First-principles data

r2SCAN run on hexagonal SrNi2Pt3 intermetallic [No. 191] finished: largest atomic moment = 0.54 μB, magnetisation = 0.00 T, size of the spin polarisation at Fermi level = 0.00 %, lead of parallel spins over the best other order = -17 meV per magnetic atom
r2SCAN+U run on triclinic nickel aluminum vanadium oxide (NiAl3V4O16) [No. 1] (remark: the magnetic order is undecided) finished: largest atomic moment = 1.01 μB, magnetisation = 0.01 T, lead of parallel spins over the best other order = 0.0 meV per magnetic atom
r2SCAN run on cubic Hf6Co16Ga7 intermetallic [No. 225] finished: largest atomic moment = 1.38 μB, magnetisation = 0.00 T, size of the spin polarisation at Fermi level = 0.00 %, lead of parallel spins over the best other order = -28 meV per magnetic atom
r2SCAN run on orthorhombic FePd8 intermetallic [No. 71] finished: largest atomic moment = 3.53 μB, magnetisation = 0.54 T, size of the spin polarisation at Fermi level = 72 %, lead of parallel spins over the best other order = 65 meV per magnetic atom
r2SCAN run on tetragonal FePd2Au2 intermetallic [No. 139] (remark: the magnetic order is undecided) finished: largest atomic moment = 3.43 μB, magnetisation = 0.00 T, size of the spin polarisation at Fermi level = 0.00 %, lead of parallel spins over the best other order = -3 meV per magnetic atom
r2SCAN run on hexagonal Co2NbAl intermetallic [No. 194] finished: largest atomic moment = 1.26 μB, magnetisation = 0.00 T, size of the spin polarisation at Fermi level = 0.00 %, lead of parallel spins over the best other order = -72 meV per magnetic atom; vs expt.: Co2NbAl (Fm-3m): saturation moment per atom = 0.3375 μB; Co2NbAl (Fm-3m): ordered moment = 0.67 μB (for Co)
r2SCAN run on tetragonal BaCaZn intermetallic [No. 129] (remark: the magnetic order is undecided) finished: largest atomic moment = 0.06 μB, magnetisation = 0.01 T, size of the spin polarisation at Fermi level = 8 %, lead of parallel spins over the best other order = 1.7 meV per magnetic atom
r2SCAN+U run on monoclinic Ge2MoO6 [No. 15] finished: largest atomic moment = 1.07 μB, magnetisation = 0.20 T, lead of parallel spins over the best other order = 1 meV per magnetic atom